With r²SCAN+U, we obtain for AgMnFeO₄ [P2/m] a maximum atomic magnetic moment μ_max of 3.98 Bohr magnetons, a saturation magnetization of 0.00 T and a magnetic energy difference ΔE = E_other − EFM (lowest-energy other order) of -25 meV per magnetic atom. With DFT-PBE, we obtain for ScPtSn [P6̄2m] a volume per atom of 20 Å³ per atom. When ScPtSn (P-62c) is measured, the volume is 19.13 Å³/atom (diffraction). Calculations on MoFeP [P6̄2m] with DFT (r2SCAN) yield a volumetric mass density of 8.29 g/cm3 and a total DOS at the Fermi energy of 0.81 per eV per atom. Calculations on Co₂(OH)₃Br [R3̄m] with DFT (r2SCAN) yield a ΔHf of -1.0 eV per atom.